Calculated properties

Compound	Space group	experiment	Theory	Average volume per atom [Å3/atom]
wurtzite ZnS	P63mc	volume = 19.81 Å³/atom (diffraction)	CHGNet 0.3.0 (machine-learned potential)	20.3